First-principles data

A-La2O3, +0.5% (0001) biaxial strain / HSE06 / calculated lowest direct band-gap energy E_dir: 5.412 eV; vs lab value: La2O3 (C-form, Ia-3): optical gap = 5.6 eV (film, onset of strong absorption, UV absorption edge)
Au2ZnSiS4 (space group I-42m) / PBEsol / calculated lowest direct band-gap energy E_dir: 0.283 eV
CdSe (space group Cmcm) / r2SCAN+rVV10 / calculated lowest direct band-gap energy E_dir: 0.830 eV; vs lab value: CdSe (hexagonal, P63mc): band gap = 1.7 eV
ordered Cd0.5Zn0.5S0.5Se0.5 (space group P3m1) / PBE+D4 / calculated lowest direct band-gap energy E_dir: 1.155 eV; vs lab value: Cd0.5Zn0.5S0.5Se0.5 (wurtzite, P63mc): band gap = 2.43 eV (film, 300 K, optical transmission)